Simulation summary

Within DFT-PBE, zirconium disilicide (ZrSi2) in Cmcm is found to have a cell volume per atom of 16.8 Å^3/atom. In the lab, ZrSi2 (Cmcm) shows a volume of 16.71 Å³/atom (diffraction).
Within DFT (r2SCAN), Pt5Si2 in I4/m is found to have a magnetization M of 0.00 μB/atom.
ZrTi2B2C in Cmmm was studied in DFT (r2SCAN), where its volumetric mass density equals 5.29 g/cm3, its ΔE vs. competing phases equals 34 meV atom⁻¹, its cohesive energy per atom equals 6.76 eV/atom and its Fermi-level density of states equals 0.40 per eV per atom.
GeH3AsO6 in P1 was studied in r²SCAN+rVV10, where its enthalpy of formation equals -1.34 eV/atom.
Cu3Tc4O12 in Im-3 was studied in DFT (r2SCAN), where its volumetric mass density equals 6.38 g/cm3, its cohesive energy per atom equals 5.09 eV/atom and its Fermi-level density of states equals 0.23 per eV per atom.
Within r²SCAN+rVV10, CsNaLa2O4 in Pm is found to have an enthalpy of formation of -2.81 eV/atom.
Within r²SCAN+rVV10, CsFeCrF7 in P2_1 is found to have a CBM spin splitting of 2.70 eV.
Within r²SCAN+rVV10, Fr3SnBr5 in P4/mmm is found to have a volumetric mass density of 4.74 g/cm3 and a ΔE vs. competing phases of 42 meV atom⁻¹.